Simulation summary

Crystal	Space group	System	Functional	Remark	Result	experiment
HgLiTe	Pnma	-	PET-OMat-S (machine-learned potential)	-	V/N 25.0 Å^3/atom	-
In2PAs	P-4m2	+2.25% biaxial strain in the (001) plane, other dimensions held	PBEsol	without LO-TO splitting	highest phonon wavenumber at q = 0 (without LO–TO splitting) 278 cm-1	-
WNb3S8	P-6m2	-	r2SCAN	doubtful	density of electronic states g(E) within roughly 0.4 eV on either side of the Fermi level 0.499 states/eV per atom	-
Sr2CaO3	P-3m1	+2.4% biaxial strain in the (0001) plane, other dimensions held	HSEsol	-	theoretical energy gap 4.75 eV	-
RuGe	Pm-3m	on the lattice of RuSi	PBEsol	-	K0 362 GPa	-
Al6N5P	P-6m2	-	PBE+D3(BJ)	-	average electron effective mass 0.23 m₀	-
BaTiO2S	P4/mmm	-	PBE+U	-	average electron effective mass 0.46 m₀	-
CaSO4	F-43m	-	RPBE	-	static relative permittivity 3.6	CaSO4 (anhydrite, Cmcm): static permittivity = 6.5 (at 1 MHz)
VMn2Al	P42/mmc	-	MACE-MPA-0 (machine-learned potential)	-	enthalpy of formation -0.32 eV atom⁻¹	-
Sc2Se3	Pnma	+2% biaxial strain in the (100) plane	PBE0	-	theoretical energy gap 1.78 eV	unstrained Sc2Se3 (Fddd): band gap = 2.13 eV
K2PtC2	P-3m1	-	PBE	-	average electron effective mass 0.27 m₀	-
CoB	Pnma	-	RPBE	doubtful	density of electronic states g(E) within roughly 0.2 eV on either side of the Fermi level 0.201 states/eV per atom	-
Pb6S5Se	C2/m	-3% biaxial strain in the (100) plane	PBEsol	-	E(ε) − E(0) 17.46 meV atom⁻¹; mean in-plane stress σ∥ (positive = tensile) -3.687 GPa	-
YH2F	P4/mmm	-	PBEsol	without LO-TO splitting	highest phonon wavenumber at q = 0 (without LO–TO splitting) 1394 cm-1	-
PdNiSi4	R-3m	-	PET-OMat-S (machine-learned potential)	doubtful: it relaxed to a cell whose proportions differ from the given one's by over 8%	enthalpy of formation -0.26 eV atom⁻¹	-
Ge8S2Se5Te	Pm	+2% uniaxial strain along [100]	HSE06@PBE	-	theoretical energy gap 1.19 eV	-
Na2SnWO6	R-3	+1.5% biaxial strain in the (0001) plane	PBEsol	-	εzz (z normal to the (0001) plane) -1.090 %	-
LaPdFeGe2	F222	-	PBEsol	-	net magnetic moment μ 0.00 μB per atom	-
Ge3Sn	P-6m2	-	PBE	-	enthalpy of formation 0.06 eV atom⁻¹	-
Fe2Sn	Cmmm	-	BLYP	-	density of electronic states g(E) within roughly 0.4 eV on either side of the Fermi level 1.071 states/eV per atom; maximum local spin moment 1.734 μ_B	-
Mo2S3Se	P3m1	-0.5% uniaxial strain along [1-100]	GW (G0W0@PBE)	doubtful	theoretical energy gap 1.13 eV	Mo2S3Se (alloy, P63/mmc): optical gap = 1.79 eV (1 layer, photoluminescence)
Ge8SSe7	Pm	+2.4% uniaxial strain along [010], other dimensions held	rev-vdW-DF2	-	theoretical energy gap 0.85 eV	-
CaNiGeH	P4/nmm	-	LDA	-	density of electronic states g(E) within roughly 0.2 eV on either side of the Fermi level 0.358 states/eV per atom	-
Sc2TaNbO8	C2	-	MACE-MPA-0 (machine-learned potential)	-	aggregate shear-wave velocity VS 3.385 km s⁻¹; ΘD (elastic) 491.0 K	-